DFT (r2SCAN) run on TiTaO4 [Cmmm] finished: electronic density of states near the Fermi level (within about 0.2 eV) = 0.445 states/eV per atom, spin polarization near EF = 72.92 %, maximum site-projected spin moment = 0.523 μB
PBE+D3(BJ) run on InS [R3m] (remark: without LO-TO splitting) finished: ω_max(Γ) = 289 cm^-1; vs measured: InS (Pnnm): highest zone-centre phonon 317.6 cm⁻¹ (single crystal, 300 K, Raman scattering)
DFT (LDA) run on boron monophosphide [P-6m2], +1% biaxial strain in the (0001) plane finished: computed minimum vertical band gap = 0.695 eV; vs measured: BP (F-43m): smallest direct gap 4.25 eV (film, photo- and electroreflectance)
PET-OMAD-S (machine-learned potential) run on Ta2NbN3 [P-6], -0.5% biaxial strain in the (10-10) plane finished: E(ε) − E(0) = 1.008 meV/atom, average of the two in-plane principal stresses (tension taken as positive) = -2.849 GPa
PBE0@PBE run on wurtzite AlN [P63mc] finished: computed band gap Eg = 6.25 eV; vs measured: band gap 6.2 eV (2H, 300 K)
r²SCAN+D3(BJ) run on Al3P2As [P3m1] finished: mh* (harmonic average over directions) = 0.336 m_0
DFT-PBE run on InCuO [Cmme] finished: formation energy per atom = -0.48 eV atom⁻¹
HSE06@PBE run on In4Se3S, two-dimensional (2D) nanosheet finished: computed minimum vertical band gap = 2.193 eV
DFT-PBEsol run on WNbSi2 [Pmc2_1] finished: electronic density of states near the Fermi level (within about 0.2 eV) = 0.666 states/eV per atom
DFT-PBEsol run on bcc elemental iron, +2% biaxial strain in the (001) plane finished: electronic density of states near the Fermi level (within about 0.2 eV) = 0.936 states/eV per atom, avg. Fermi velocity vF = 3.959 10⁵ m/s, spin polarization near EF = 46.21 %, maximum site-projected spin moment = 2.205 μB; vs measured: unstrained Fe (Im-3m): ordered moment 2.2 μB (for Fe, neutron scattering)
DFT-PBEsol run on HfVO4 [I-4m2], started as F222 finished: electronic density of states near the Fermi level (within about 0.2 eV) = 0.553 states/eV per atom, spin polarization near EF = 94.30 %, maximum site-projected spin moment = 0.996 μB, ΔE relative to I-4m2 = 0.00 meV/atom
PW91 run on Hg4TeSeS2 [Cm] (remark: doubtful: it includes the strain energy of another functional's geometry) finished: formation energy per atom = -0.17 eV atom⁻¹
DFT-PBEsol run on Ta2Nb2V2C5N [Pm] finished: lattice parameter a = 5.036 Å, cell length b = 5.830 Å, unit-cell parameter c = 5.043 Å, density = 9.199 g/cm3, average nearest-neighbor distance ⟨dNN⟩ = 2.078 Å, interaxial angle β in the conventional cell = 118.1 °
PET-OMAD-S (machine-learned potential) run on HfTaC2 [P4/mmm], at 15 GPa finished: volume = 10.9 Å^3/atom
DFT-PBE run on CdZnTe2 [P3m1], -0.8% uniaxial strain along [1-100] finished: conduction-band effective mass = 0.08 m_0
SevenNet-l3i5 (machine-learned potential) run on alpha-aluminum orthoarsenate finished: stiffness matrix element C44 = 32.08 GPa